DFT results

DFT-r2SCAN run on calcium pyroniobate (Ca2Nb2O7) (P21, no. 4) finished: highest polar longitudinal frequency = 889 cm-1
DFT-r2SCAN run on BiAlIrO6 (P-31c, no. 163) finished: mean on site force constant (Bi) = 120 N/m, mean on site force constant (Al) = 271 N/m, mean on site force constant (Ir) = 747 N/m, mean on site force constant (O) = 215 N/m
DFT-r2SCAN run on Sr2Pt3O9 (I23, no. 197), at a temperature of 600 K finished: frequency below which heat is carried (50%) = 42 cm-1, frequency below which heat is carried (90%) = 118 cm-1
DFT-r2SCAN run on C40 chromium disilicide finished: vibrational free energy (50 K) = 62 meV/atom, vibrational free energy (100 K) = 62 meV/atom, vibrational free energy (200 K) = 56 meV/atom, vibrational free energy (298 K) = 42 meV/atom, vibrational free energy (600 K) = -37 meV/atom, vibrational free energy (1000 K) = -198 meV/atom
r2SCAN and r2SCAN+rVV10 run on Bi2O2Se (C2/c) finished: static permittivity = 56.5 [experimental value: Bi2O2Se (I4/mmm): static permittivity 510 (in the basal plane, oscillator fit to far-infrared reflectivity)]
DFT-r2SCAN run on MgCu4In (F-43m) finished: superconducting gap = 0.020 meV, London penetration depth = 34 nm, coherence length = 5900 nm, Sommerfeld coefficient with phonon enhancement = 8.5 mJ/(K² mol of formula units), states of both spins at Fermi level = 0.44 per eV per atom, plasma energy = 6.9 eV
DFT-r2SCAN run on Ag2InAlTe4 (I-4, no. 82) finished: Frohlich coupling (hole) = 0.39, Frohlich coupling (electron) = 0.20
DFT-r2SCAN run on SRO (SrRuO3) (P21/m, no. 11), at a temperature of 600 K finished: lattice thermal conductivity = 4.0 W/(m K), isotopically pure lattice thermal conductivity = 4.0 W/(m K), lattice thermal conductivity in 100 nm grains = 3.2 W/(m K), lattice thermal diffusivity = 1.3 mm²/s, isochoric heat capacity = 2.96 MJ/(m³ K), heat capacity weighted anharmonic linewidth percent of frequency = 3.2
DFT-r2SCAN run on BaAlGeF (P4/nmm, no. 129), at a temperature of 600 K finished: cubic forces at classical thermal displacements percent of harmonic = 30, four phonon percent of heat carrying phonons scattering = 14, tunnelling percent of conductivity = 5
DFT-r2SCAN run on NbRhGe (F-43m, no. 216) (remark: signs depend on the cell's orientation) finished: piezoelectric strain coefficient (d14) = -1.3 pC/N
DFT-r2SCAN run on Sr4HfO6 (R-3c, no. 167) finished: electron Frohlich coupling = 5.58, mean longitudinal polar phonon = 60 meV
DFT-r2SCAN run on La2ScAlO6 (P21/c, no. 14), at a temperature of 600 K finished: lattice thermal conductivity within one 100 nm grain (a) = 2.5 W/(m K), lattice thermal conductivity within one 100 nm grain (b) = 2.4 W/(m K), lattice thermal conductivity within one 100 nm grain (c) = 2.2 W/(m K)
r2SCAN+rVV10 run on Cd2SnSiAs4 (I-42m, no. 121) finished: rms displacement along one axis at 0 K (Cd) = 0.046 Å, rms displacement along one axis at 0 K (Sn) = 0.040 Å, rms displacement along one axis at 0 K (Si) = 0.050 Å, rms displacement along one axis at 0 K (As) = 0.043 Å
DFT-r2SCAN run on CaIn2O4 (Cmcm) finished: nearest neighbours (In–O) = 2.09 Å, nearest neighbours (Ca–O) = 2.29 Å
DFT-r2SCAN run on eta-Ti3Cu3O finished: rms displacement along one axis at 298 K (Ti) = 0.074 Å, rms displacement along one axis at 298 K (Cu) = 0.077 Å, rms displacement along one axis at 298 K (O) = 0.068 Å
DFT-r2SCAN run on Pd8In2Se (P4/mmm) finished: highest phonon energy = 28 meV
DFT-r2SCAN run on MgGa2SiN4 (I-42m, no. 121) finished: volume = 10.9 Å³ per atom
r2SCAN+U and PBEsol+U run on BaCo3O6 (C2/m) finished: strongest infrared line = 589 cm-1, strongest infrared line's intensity = 2044 km/mol, total infrared intensity = 5230 km/mol, highest polar longitudinal frequency = 677 cm-1
HSE06 with spin–orbit coupling run on Ba3SrCa2Te6 (C2/m) finished: undoped carriers of each sign (900 K) = 3.8e+14 per cm³
DFT-r2SCAN run on V2O3(SeO4)2 (C2/c, no. 15) finished: mean on site force constant (V) = 591 N/m, mean on site force constant (Se) = 878 N/m, mean on site force constant (O) = 278 N/m
DFT-r2SCAN run on Nb8In (I4/mmm, no. 139) finished: resistivity at 300 K = 51.0 μΩ cm
DFT-r2SCAN run on Mg3BiN (Pm-3m, no. 221), at a temperature of 600 K finished: cubic forces at classical thermal displacements percent of harmonic = 21, four phonon percent of heat carrying phonons scattering = 12, tunnelling percent of conductivity = 11
DFT-r2SCAN run on Zn3Te2Se (Cc, no. 9) finished: refractive indices for light polarised (at θ = 47° from z and φ = 0° from x) = 2.722, refractive indices for light polarised (along b) = 2.725, refractive indices for light polarised (at θ = 43° from z and φ = 180° from x) = 2.730
r2SCAN+rVV10 run on Sr3BiN (P63/mmc, no. 194) finished: rms displacement along one axis at 298 K (Sr) = 0.116 Å, rms displacement along one axis at 298 K (Bi) = 0.117 Å, rms displacement along one axis at 298 K (N) = 0.105 Å